crystal; space group; system; method; result; measured
TiMo2S6; Cm; sheet, 1 layer; HSE06+D3(BJ); calculated minimum direct band gap 0.606 eV; -
CaSnN2; R-3m; -; HSE06; "calculated minimum direct band gap 2.784 eV; direction-averaged hole mass mh (harmonic mean) 0.658 m_e"; band gap = 2.3 eV (UV-vis diffuse reflectance)
Sc2BiSbTe6; Cm; sheet, 1 layer; LDA; calculated minimum direct band gap 0.997 eV; -
Al2WO6; P-31m; -; HSE06; calculated minimum direct band gap 4.316 eV; -
SnSiGe2(010); Pmc21; H-terminated 14.2 Å slab; HSE06; calculated minimum direct band gap 0.924 eV; -
CsAcS2(11-20); R-3m; 8.9 Å thick film; PBEsol; calculated minimum direct band gap 2.429 eV; -
RbAlO2; I-42d; -; LDA; calculated minimum direct band gap 3.759 eV; -
RhNbO4(001); P2/c; 12.8 Å thick film; BLYP; calculated minimum direct band gap 0.577 eV; -